Simulation summary

Calculations on Cd₃SbBr₃ [Pm3̄m] with r2SCAN yield an average volume per atom of 28.5 A^3/atom.

Calculations on Ni₄Cu₃Al [I4/mmm] with PBEsol yield an average volume per atom of 11.0 A^3/atom.

With PBEsol, we obtain for orthorhombic BeSiN₂ [Pna2₁] an average volume per atom of 8.4 A^3/atom. When it is measured, the volume is 8.36 Å³/atom (diffraction).

With PBEsol, we obtain for ordered Ca₂AsBr₀.₅I₀.₅ [R3̄m] (remark: doubtful: it relaxed to a cell whose proportions differ from the given one's by over 8%) an average volume per atom of 28.6 A^3/atom.

With r2SCAN, we obtain for CsTlCdTiO₄ [I4̄] an average volume per atom of 19.1 A^3/atom.

With PET-OMat-S (machine-learned potential), we obtain for Ca₃Au₂AgIn₃ [P6̄2m] an average volume per atom of 24.5 A^3/atom.

Calculations on NbPd₇ [Fmmm] with r2SCAN yield an average volume per atom of 15.1 A^3/atom.

Calculations on K₂NaNbSe₄ [I4̄2m] with HSE06 yield an average volume per atom of 30.6 A^3/atom.

With PET-OMat-S (machine-learned potential), we obtain for Nb₂Ni₃ [C2/m] an average volume per atom of 13.8 A^3/atom.

With PBEsol, we obtain for MgCo₅Ga₄ [P4/mmm] an average volume per atom of 11.8 A^3/atom.

With PBEsol, we obtain for Ba₃Mg₂ [P4/mmm] an average volume per atom of 43.3 A^3/atom.

With PET-MAD-S 1.6 (machine-learned potential), we obtain for SrMgGe₃ [Cmcm] an average volume per atom of 23.3 A^3/atom.

Calculations on BaMnP [P4/nmm] with PBEsol yield an average volume per atom of 24.1 A^3/atom.

With r2SCAN, we obtain for Fe₄PtNi [Pmmm] (remark: doubtful: it relaxed to a cell whose proportions differ from the given one's by over 8%) an average volume per atom of 12.5 A^3/atom.

With PBEsol, we obtain for Ti₄Ru₅Si [P4/mmm] an average volume per atom of 13.7 A^3/atom.

With HSE06, we obtain for ordered Mg₀.₅Zn₀.₅Te [I4̄2d] an average volume per atom of 31.3 A^3/atom.

With r2SCAN, we obtain for Pd₂NiAu₃Sn₆ [C2/m] an average volume per atom of 20.7 A^3/atom.

Calculations on Ag₈Ge [I4/mmm] with PET-OMat-S (machine-learned potential) yield an average volume per atom of 17.8 A^3/atom.

With MACE-MPA-0 (machine-learned potential), we obtain for Pd₂Te₃ [R3̄] an average volume per atom of 24.9 A^3/atom.

With PBEsol, we obtain for A15 Nb₃Ge an average volume per atom of 16.6 A^3/atom. When it is measured, the volume is 17.25 Å³/atom (diffraction).

Calculations on ordered In₀.₆Al₀.₄P [Cm] with HSE06 yield an average volume per atom of 23.4 A^3/atom.

Calculations on Pb3ZnSTe2Se [Pm] with HSE12 yield an average volume per atom of 31.1 A^3/atom.

With SCAN+rVV10, we obtain for Mg3Se2S [Cm] an average volume per atom of 24.7 A^3/atom.

Calculations on ScZrN2 [R-3m] with r2SCAN yield an average volume per atom of 11.7 A^3/atom.

Calculations on Ba₂AgB₂S₆ [C2/m] with r2SCAN+D3(BJ) yield an average volume per atom of 22.8 A^3/atom.

With HSE06, we obtain for K₄ThO₄ [C2/m] an average volume per atom of 21.1 A^3/atom.

With PET-MAD-S 1.6 (machine-learned potential), we obtain for Ba₆Mg₂In [Fmmm] an average volume per atom of 48.6 A^3/atom.

With PET-OMAD-S (machine-learned potential), we obtain for SrPdCuGe₂ [I4̄m2] an average volume per atom of 18.7 A^3/atom.

With r2SCAN+SOC, we obtain for TiVMo₂N₄ [P6̄m2] an average volume per atom of 9.5 A^3/atom.

With MACE-MPA-0+D3(BJ) (machine-learned potential), we obtain for Bi₅SbTe₈S [Cm] an average volume per atom of 32.6 A^3/atom.

Calculations on UB₂O₆ [C2] with r2SCAN+D4 yield an average volume per atom of 12.7 A^3/atom. In the lab, it shows a volume of 12.88 Å³/atom (296 K, diffraction).

With PBEsol, we obtain for ordered Ba₁.₅Sr₀.₅Au₂Sn [C2] an average volume per atom of 28.7 A^3/atom.